DFT results

formula  symmetry  system  method  average volume per atom [Å3/atom]  measured
rocksalt AgF  #225  -0.5% biaxial strain parallel to (110)  LDA  13.9  unstrained AgF (Fm-3m): volume 14.89 Å³/atom (diffraction)